At the HSE06, corrected for spin-orbit coupling level, monoclinic GaTe [C2/m] shows a computed least direct gap of 1.92 eV. Experiment gives it a band gap of 1.8 eV (layered, 0 K).

According to OFR2, diamond-cubic Ge [Fd3̄m] has a longitudinal speed of sound of 5.03 km/s, a transverse speed of sound of 3.19 km/s and a Debye temperature of 368 K. As measured, it has a longitudinal speed of sound of 5.41 km/s, a transverse speed of sound of 3.2 km/s (cubic) and a Debye temperature of 366 K.

According to B3LYP, CaTaO₂N [Pmc2₁] (at the r2SCAN geometry) has a computed least direct gap of 3.13 eV. Experiment gives CaTaO2N (Pnma) an optical gap of 2.48 eV (powder, 298 K, approximate absorption onset, UV-Vis reflectance).

At the LAK level, orthorhombic LaGaO3 [Pnma] shows an elastic constant C33 of 320 GPa, an elastic constant C44 of 102 GPa and an elastic constant C66 of 106 GPa.

At the PBE+D3 level, vacancy-ordered double perovskite Rb₂SnBr₆ shows an energy of formation of -1.25 eV per atom.

At the PET-MAD (a learned potential that was trained on r2SCAN), at its own relaxed structure and not DFT's level, the Pd-In compound Pd₂In₃ [P3̄m1] shows a volume of 19.9 Å³ per atom.

At the vdW-DF3-opt2 level, MgBr2 [P-3m1] shows a lattice constant a of 3.835 Å and a lattice constant c of 6.206 Å. In the lab, it shows a = 3.815 Å (CdI2 type).

At the r2SCANh level, antifluorite Na₂Se [Fm3̄m] shows a lattice constant a of 6.781 Å. Experiment gives it a = 6.81 Å (fluorite, X-ray diffraction).

At the r2SCAN+U, at 300 K with vibrations level, LuMnO3 [P63cm] shows a volume of 12.1 Å³ per atom. Experiment gives it a volume of 11.98 Å³/atom (diffraction).

At the PET-OMATPES (a learned potential that was trained on r2SCAN), at its own relaxed structure and not DFT's level, the Rh-Sn compound RhSn₂ [I4/mcm] shows a volume of 19.7 Å³ per atom. Experiment gives it a volume of 19.25 Å³/atom (diffraction).

At the B3LYP level, cubic CaF₂ shows a volume of 13.8 Å³ per atom. As measured, it has a volume of 13.59 Å³/atom (298 K, diffraction).

At the BEEF-vdW level, CdSiP₂ [I4̄2d] shows a lattice constant a of 5.756 Å and a lattice constant c of 10.521 Å. Experimentally, it has a = 5.68, c = 10.44 Å.